Crystal  Space group  measured  Functional  Volume [Å³/atom]
double perovskite Sr2CoNbO6  No. 225  -  r2SCAN+rVV10  11.6
inverse spinel Mg2TiO4  No. 74  -  r2SCAN+U  10.7
TlOF  Fddd  -  DFT-PBE  14.4
Li2Sr2BN3  R-3m  -  DFT-PBE  14.6
Ti(SeO3)2  P21/c  volume = 13.75 Å³/atom (diffraction)  DFT-r2SCAN  14.1
tetragonal Mn4FePt5  No. 123  -  DFT-r2SCAN  14.6
Mn2SiN4  Fd-3m  -  DFT-r2SCAN  9.0
orthorhombic CsTiCl3  No. 44  -  DFT-r2SCAN  28.3
monoclinic Bi6Cd3Te2Cl8  No. 12  -  r2SCAN+rVV10  30.1
Li3BiS4  I-42m  -  r2SCANh  22.4
cubic Rb2CuFeCl6  No. 225  -  r2SCAN+U+rVV10  23.4
Pd2CuSn  P4/mmm  -  DFT-r2SCAN  15.3
Hg3O  P42/ncm  -  r2SCAN+rVV10  24.4
tetragonal K2PdBr5  No. 124  -  r2SCAN+rVV10  32.5
Lu(OH)Cl2  C2/m  -  r2SCAN+D4  19.3
Sr2HfZrO6  Fm-3m  -  r2SCANh  14.0
CaPd2Si  Pnma  -  DFT-r2SCAN  17.7
monoclinic TiF3  No. 6  TiF3 (R-3c): volume = 14.53 Å³/atom (diffraction)  r2SCAN+U  11.0
monoclinic KTh2SbSe3  No. 9  -  r2SCAN+rVV10  27.6
Hf2W2Os3  I4/mmm  -  DFT-r2SCAN  16.4
rhombohedral HfNb2N2  No. 166  -  DFT-PBE  13.0
orthorhombic ScTiFe2Co2  No. 44  -  DFT-PBE  13.3
AgCuSe  C2/m  AgCuSe (Pmmn): volume = 17.57 Å³/atom (diffraction)  r2SCAN+rVV10  19.1
tetragonal Ba3Mn2Ni4As6  No. 139  -  DFT-r2SCAN  21.2
hexagonal Sr2CdF6  No. 189  -  DFT-r2SCAN  13.5
monoclinic Na2AgFeF6  No. 14  -  DFT-r2SCAN  13.2
orthorhombic Rb2Zn3Te4  No. 72  -  r2SCAN+rVV10  32.2
orthorhombic Li5Fe3O8  No. 22  -  r2SCAN+U  8.7
tetragonal CoBr2  No. 122  -  r2SCAN+U+rVV10  28.5
tetragonal NaAlTe2  No. 122  -  DFT-r2SCAN  33.8
rhombohedral Ba2AsCl  No. 166  -  DFT-r2SCAN  36.8
orthorhombic BaZn2Sb2  No. 62  -  DFT-PBE  28.5